Simulation summary

With rVV10, we obtain for monoclinic H₂HgF₄ (C2/m, no. 12) (at 6 GPa) (remark: doubtful: two programs disagree under rVV10; without LO-TO splitting) an ω_max(Γ) of 2228 1/cm.

Calculations on orthorhombic ordered Sn₀.₇₅Si₀.₂₅O₂ (Immm, no. 71) with r²SCAN (remark: without LO-TO splitting) yield an ω_max(Γ) of 829 1/cm.

Calculations on trigonal GeTe₂ (P3̄m1, no. 164) with HSE yield an electronic DOS in a window of about ±0.2 eV centered on the Fermi energy of 0.525 states/eV per atom.

With r²SCAN, we obtain for monoclinic KRbAl₂Se₄ (Pm, no. 6) an orientationally averaged effective hole mass (harmonic average) of 2.067 mₑ.

With vdW-DF2, we obtain for B8 BaO (biaxial ε∥ = -2%, (101̄0) plane) a volume of 21.6 Å³/atom.

With r²SCAN, we obtain for tetragonal W₃Ge (P4/mmm, no. 123) a calculated VBM–CBM gap of 0.00 eV.

With HISS, we obtain for orthorhombic EuCa₂Zn₂ (Cmmm, no. 65) (remark: without LO-TO splitting) an ω_max(Γ) of 174 1/cm.

Measurements on SnTe (Fm-3m) find a formation enthalpy of -61.9 kJ/mol (298.15 K). Calculations on orthorhombic SnTe (Cmc2₁, no. 36) with rev-vdW-DF2 yield a formation energy from the elements of -0.28 eV per atom.

In the lab, Al4C3 (R-3m) shows a band gap of 3.0 eV (approximate value). Calculations on rhombohedral Al₄C₃ with WC yield a calculated VBM–CBM gap of 1.29 eV.

Calculations on triclinic Hf₂S₄Br₃Cl (P1, no. 1) with rVV10 yield a volume of 25.6 Å³/atom.

Calculations on tetragonal Zr₂Ni₂GaSb (I4̄2d, no. 122) with GGA-PBEsol yield a formation energy from the elements of -0.76 eV per atom.

Calculations on cubic MgY₃C (Pm3̄m, no. 221) (+1% uniaxial deformation along [110]) with r²SCAN yield a lowest q = 0 optical phonon frequency ν_opt (minus sign if imaginary) of 106.0 1/cm.

In the lab, Cu2CdSiS4 (Pmn21) shows a volume of 19.24 Å³/atom (diffraction). Calculations on Cu2CdSiS4 (Pmn21) with r²SCAN yield a volume of 19.1 Å³/atom.

Calculations on rhombohedral TiMo₂Nb₃C₃ (R3, no. 146) with MACE-MPA-0 (machine-learned potential) yield a formation energy from the elements of -0.44 eV per atom.

Calculations on tetragonal Mg₂Sc₂Cu₄B (I4/mmm, no. 139) with r²SCAN yield an electronic DOS in a window of about ±0.2 eV centered on the Fermi energy of 0.500 states/eV per atom.

With PET-OMAD-S+D3(BJ) (machine-learned potential), we obtain for tetragonal TiSnO₄ (I4̄m2, no. 119) ((001) plane strained biaxially by +4.5%, remaining dimensions unchanged) an energy difference ΔE with respect to the unstrained lattice of 57.77 meV atom⁻¹ and a mean biaxial stress (tension positive) of 14.49 GPa.